First-principles data

With HSEsol, we obtain for monoclinic PdCu2Cl4 (C2, No. 5) a computed bandgap of 1.2 eV.
With r2SCAN meta-GGA, we obtain for tetragonal AuPt3Gd2Ge4 (P-4m2, No. 115) a computed bandgap of 0.0 eV.
With HSE06 hybrid DFT, we obtain for orthorhombic Y2NI2F (Pccm, No. 49) a computed bandgap of 4.0 eV.
Calculations on monoclinic WO3 (P21/c, No. 14) with r2SCAN+D4 yield a computed bandgap of 2.3 eV. When WO3 (phase not stated) is measured, the band gap is 2.7 eV (indirect, approximate).
Calculations on orthorhombic NIO3 (Pnma, No. 62) with r2SCAN+rVV10 yield a computed bandgap of 1.8 eV.
Calculations on monoclinic HgCuSeI (P2/m, No. 10) with HSE06+D3 yield a computed bandgap of 1.7 eV.
With HSE06 hybrid DFT, we obtain for tetragonal DyOCl (P4/nmm, No. 129) (remark: 4f levels left out) a computed bandgap of 6.5 eV. When it is measured, the optical gap is 5.72 eV (tetragonal PbFCl-type, powder, diffuse reflectance spectroscopy).
With r2SCAN+rVV10, we obtain for Li2SnS3 (C2/m) a computed bandgap of 1.7 eV. In experiments on Li2SnS3 (monoclinic, C2/c), the band gap is 2.38 eV.
Calculations on orthorhombic PdCs2P2 (Cmcm, No. 63) with HSE06 hybrid DFT yield a computed bandgap of 1.5 eV.
With r2SCAN meta-GGA, we obtain for hexagonal ZrCo2Ge (P63/mmc, No. 194) a computed bandgap of 0.0 eV.
Calculations on tetragonal Ga5CoLu (P4/mmm, No. 123) with DFT (PBE) yield a computed bandgap of 0.0 eV. In the lab, Ga5CoLu (P4/mmm) shows a band gap of 0 eV (a metal, no gap).
Calculations on rhombohedral Mo2VCrO6 (R3, No. 146) with r2SCAN+U+rVV10 yield a computed bandgap of 1.6 eV.
Calculations on tetragonal SnTiPb2O6 (P4mm, No. 99) with r2SCANh yield a computed bandgap of 3.5 eV.
Calculations on tetragonal Bi2TlO4I (P4/mmm, No. 123) with HSE06 hybrid DFT yield a computed bandgap of 2.2 eV.
With r2SCAN meta-GGA, we obtain for IrCu3H6 (P-31c) a computed bandgap of 1.2 eV.
Calculations on monoclinic W2GaLiO8 (P2/c, No. 13) with DD-r2SCANH with spin-orbit coupling yield a computed bandgap of 5.5 eV.
With HSE06 hybrid DFT, we obtain for cubic GaBiCs2Br6 (Fm-3m, No. 225) a computed bandgap of 1.2 eV.
Calculations on cubic BiLa2CsO6 (F-43m, No. 216) with HSE06 hybrid DFT yield a computed bandgap of 3.9 eV.
Calculations on AuIn2SnP3 (P3m1) with HSE06 hybrid DFT yield a computed bandgap of 0.8 eV.
With r2SCAN+rVV10, we obtain for Hf5Sn2Te4S8 (C2/m) a computed bandgap of 0.7 eV.
With HSE06 hybrid DFT, we obtain for NaLuO2 (R-3m) a computed bandgap of 5.5 eV.
With HSE06 hybrid DFT, we obtain for orthorhombic PdK2As2 (Cmcm, No. 63) a computed bandgap of 0.0 eV.
Calculations on WIr3 (Pm-3m) with DFT (PBE) yield a computed bandgap of 0.0 eV.
Calculations on Li2RaEuH6 (P4/mmm) with r2SCAN meta-GGA yield a computed bandgap of 0.1 eV.